Computed values

With spline MEAM (force field), we obtain for open-framework Si (Si24) a mean atomic volume of 21 Å^3/atom. As measured, Si (Fd-3m) has a volume of 20.02 Å³/atom (298 K, diffraction). With DFT-PBE, we obtain for Ti3IrSi4 (space group No. 6) a mean atomic volume of 15 Å^3/atom. Calculations on YAlO3 (space group No. 155) (under 2 GPa) with DFT-PBEsol yield a mean atomic volume of 11 Å^3/atom. Experimentally, YAlO3 (P63/mmc) at ambient pressure has a volume of 12.34 Å³/atom (diffraction). With DFT-PBEsol, we obtain for WC-type VN a mean atomic volume of 8 Å^3/atom. Experimentally, VN (Fm-3m) has a volume of 8.77 Å³/atom (diffraction).